Computed values

When NaSbTe2 in P3m1 is calculated with PBEsol, the volume is 38.2 Å³ per atom.
When InGa2Al3P6 in Cm (-1.6% uniaxial strain along [001]) is calculated with SevenNet-l3i5 (machine-learned potential), the volume is 21.5 Å³ per atom.
When In2GaN3 in Cm (+2.4% uniaxial strain along [001]) is calculated with PBE, the volume is 14.7 Å³ per atom.
When TaRuRhCo in Pmmm (at 7.5 GPa) is calculated with PET-OMat-S (machine-learned potential), the volume is 13.5 Å³ per atom.
We ran PBEsol on ScReC2 in P63/mmc and found that its volume is 10.6 Å³ per atom.
We ran PBEsol on HfTiVN3 in P3m1 and found that its volume is 9.7 Å³ per atom.
We ran PET-OMat-S (machine-learned potential) on ordered ZnSe0.5Te0.5 in Pm (Pm order with 56% unlike pairs) and found that its volume is 26.5 Å³ per atom.
When TaVSn2S6TeSe in P3m1 (+0.8% biaxial strain in the (0001) plane) is calculated with rVV10, the volume is 23.4 Å³ per atom.
We ran PBE on Bi2O2S in I4/mmm and found that its volume is 18.2 Å³ per atom.
When Sc2LaAlO6 in R3 is calculated with SevenNet-0 (machine-learned potential), the volume is 12.3 Å³ per atom.
When LuSi2NbO8 in I-4m2 (-3% biaxial strain in the (001) plane) is calculated with PBE, the volume is 10.7 Å³ per atom.
When LiFe5F12 in Cmmm is calculated with PBE+U, the volume is 12.2 Å³ per atom.
We ran SevenNet-0 (machine-learned potential) on ordered Hg0.5Zn0.5S in P3m1 and found that its volume is 23.5 Å³ per atom.
When unstrained Sr2PdO3 (Immm) is measured, the volume is 15.10 Å³/atom (diffraction). When Sr2PdO3 in Immm (+1.5% biaxial strain in the (100) plane) is calculated with PBEsol, the volume is 15.1 Å³ per atom.
We ran PBE on V3NiSi4 in R3 and found that its volume is 12.9 Å³ per atom.
We ran PET-OMat-S (machine-learned potential) on TiW in Cmmm (-2% biaxial strain in the (001) plane) and found that its volume is 16.0 Å³ per atom.
We ran PBEsol on Nb2TiWO8 in Cm (at 3 GPa) and found that its volume is 12.2 Å³ per atom.
Experiment gives LaGaO3 (Pnma) a volume of 11.74 Å³/atom (diffraction). We ran PBE on cubic LaGaO3 and found that its volume is 12.1 Å³ per atom.
We ran WC on SrTe2 in I4/mcm and found that its volume is 33.8 Å³ per atom.
When BaCaTi2O6 in P4/mmm (+2.4% biaxial strain in the (110) plane) is calculated with PET-OMat-S (machine-learned potential), the volume is 12.9 Å³ per atom.
We ran r2SCAN on Ga4AlAs5 in Imm2 (+1.5% uniaxial strain along [010]) and found that its volume is 23.0 Å³ per atom.
We ran PET-OMat-S (machine-learned potential) on NbTiN2 in P3m1 and found that its volume is 12.8 Å³ per atom.
When Cd3Zn3TeS2Se3 in P31m is calculated with Stillinger-Weber (force field), the volume is 25.1 Å³ per atom.
We ran PBE on MgZn5O6 in P3m1 (-1% biaxial strain in the (0001) plane) and found that its volume is 12.2 Å³ per atom.